LDA run on MoCr4In (F-43m, no. 216) finished: volume = 12.8 Å^3/atom
rev-vdW-DF2 run on Ti2SSe3 (P-1) finished: volume = 21.7 Å^3/atom
PBEsol run on SrCuZnAs2 (F222, no. 22), chemically ordered, I-4m2 finished: volume = 19.8 Å^3/atom
HSE12s run on CaPdSi (P21/c, no. 14) finished: volume = 19.6 Å^3/atom
AM05 run on LaPtAu2 (C2/c, no. 15) finished: volume = 21.0 Å^3/atom
PET-OMat-S (machine-learned potential) run on MoFeIrGe (R3m, no. 160) finished: volume = 14.0 Å^3/atom
r2SCAN run on Li2SrPH (Cmcm, no. 63) finished: volume = 16.2 Å^3/atom
r2SCAN+rVV10 run on V2GaSi (P63/mmc, no. 194) finished: volume = 14.9 Å^3/atom
PBEsol run on CrMn2Co (Fm-3m, no. 225), biaxially strained by +0.8% in the (110) plane (remark: doubtful) finished: volume = 11.3 Å^3/atom
r2SCAN run on WCo2 (C2/m, no. 12), P = 3 GPa finished: volume = 11.8 Å^3/atom
rigid-ion Morse (force field) run on strontium tin oxide (Imma, no. 74), biaxially strained by +2% in the (100) plane finished: volume = 13.8 Å^3/atom; vs lab value: unstrained SrSnO3 (Pnma): volume = 13.07 Å³/atom (diffraction)
PBEsol run on infinite-layer SrCuO2, -1.5% [001] uniaxial strain finished: volume = 12.9 Å^3/atom
SevenNet-0 (machine-learned potential) run on ZrPt2Cu (I4/mmm, no. 139) finished: volume = 16.1 Å^3/atom
r2SCAN+rVV10 run on WAsBi (I4/mmm, no. 139) finished: volume = 22.5 Å^3/atom
PBEsol run on SrTaNiAs2 (I-4m2, no. 119) finished: volume = 20.1 Å^3/atom
MACE-MPA-0 (machine-learned potential) run on Ta5VCr2 (I4/mmm, no. 139), biaxially strained by +3% in the (110) plane finished: volume = 16.5 Å^3/atom
HSE06 run on lithium aluminium oxide (P63/mmc, no. 194) finished: volume = 9.7 Å^3/atom; vs lab value: LiAlO2 (P41212): volume = 10.52 Å³/atom (diffraction)
HSE06 run on Rb2LaReN4 (I-4, no. 82), P = 1 GPa finished: volume = 21.3 Å^3/atom
HSE06 run on BeAg2GeTe3S (P1, no. 1) finished: volume = 26.2 Å^3/atom
SevenNet-l3i5 (machine-learned potential) run on MgCrRh4Ga2 (P4/mmm, no. 123) finished: volume = 14.1 Å^3/atom
PBEsol run on CaZn3O4 (P1, no. 1) finished: volume = 13.0 Å^3/atom
HSE12s run on spinel trinickel tetraselenide finished: volume = 17.1 Å^3/atom; vs lab value: Ni3Se4 (C2/m): volume = 16.79 Å³/atom (diffraction)
SG4 run on Mg6Si2NF (Fm-3m) finished: volume = 15.4 Å^3/atom
HSE06 run on Sr4RhAg3 (R-3m, no. 166) finished: volume = 28.9 Å^3/atom
rev-vdW-DF2 run on Bi4As2Se3 (P-3m1, no. 164) finished: volume = 28.1 Å^3/atom
SCAN run on Pb2CaNSb (P4/mmm) finished: volume = 24.3 Å^3/atom
r2SCAN run on ZrIrCo4 (F-43m), +1% uniaxial strain along [001] finished: volume = 12.9 Å^3/atom
SevenNet-l3i5 (machine-learned potential) run on CuHg2GaS4 (C2, no. 5) finished: volume = 22.8 Å^3/atom
MACE-MPA-0+D3(BJ) (machine-learned potential) run on ordered Mg0.25Hg0.75S0.625Se0.375 (P3m1, no. 156), biaxially strained by -1.2% in the (11-20) plane finished: volume = 26.2 Å^3/atom
MACE-MPA-0 (machine-learned potential) run on La6Al2O (Fm-3m, no. 225) finished: volume = 28.3 Å^3/atom
PET-OMat-S (machine-learned potential) run on Ca2H3Br (P-3m1, no. 164) finished: volume = 15.3 Å^3/atom
r2SCAN run on NbLi7 (Fm-3m, no. 225) finished: volume = 18.7 Å^3/atom